Computed values

Q: What does SevenNet-l3i5+D3(BJ) (machine-learned potential) give for SrCaSn2O6 (P4/mmm)?
A: The V/N is 13.4 A^3/atom.

Task: estimate the r²SCAN result for YNiC2 (Amm2) (biaxial ε∥ = -2%, (001) plane).
Answer: V/N 11.8 A^3/atom

Q: What does PBE+U give for Cu4VMn3O8 (C2/m)?
A: The V/N is 11.0 A^3/atom.

Q: What does GGA-PBEsol give for Mg2Cd (Fm-3m) (remark: doubtful)?
A: The V/N is 24.7 A^3/atom.

Q: What does AM05 give for Pb2SnNbO6 (P4/mmm) (at p = 5 GPa)?
A: The V/N is 13.4 A^3/atom.

Q: What does MACE-MPA-0 (machine-learned potential) give for Au2AgIn3Sn6 (Cm)?
A: The V/N is 25.5 A^3/atom.

Task: estimate the SevenNet-l3i5 (machine-learned potential) result for LaAgO2 (P63/mmc) (at 5 GPa).
Answer: V/N 18.9 A^3/atom

Q: What does GGA-PBEsol give for ordered Zr0.5Ti0.5O2 (P-4m2)?
A: The V/N is 10.4 A^3/atom.

Q: What does GGA-PBEsol give for ZnSiO3 (Ibam) (biaxial ε∥ = +1%, (100) plane)?
A: The V/N is 14.1 A^3/atom.
Experiment gives unstrained ZnSiO3 (C2/c) a volume of 11.05 Å³/atom (diffraction).

Q: What does PET-MAD-S 1.6+D3(BJ) (machine-learned potential) give for Cs2CdF2Cl2 (P4/mmm)?
A: The V/N is 27.5 A^3/atom.

Q: What does optB88-vdW give for SiO2 (I4/mcm)?
A: The V/N is 12.0 A^3/atom.
Measurements on SiO2 (P3221) find a volume of 12.56 Å³/atom (diffraction).

Task: estimate the MEAM (force field) result for FeCo4Ni3 (P-4m2).
Answer: V/N 11.2 A^3/atom

Task: estimate the LDA result for InAlP2 (P-4m2) (+1.6% biaxial strain in the (001) plane).
Answer: V/N 22.5 A^3/atom

Task: estimate the PET-OMAD-S (machine-learned potential) result for HfW (Pm-3m) (+1.6% biaxial strain in the (110) plane).
Answer: V/N 18.1 A^3/atom

Q: What does LDA give for NaHS (P21/m)?
A: The V/N is 15.5 A^3/atom.

Task: estimate the GGA-PBE result for Fe3CuSbP (Pmc21).
Answer: V/N 13.5 A^3/atom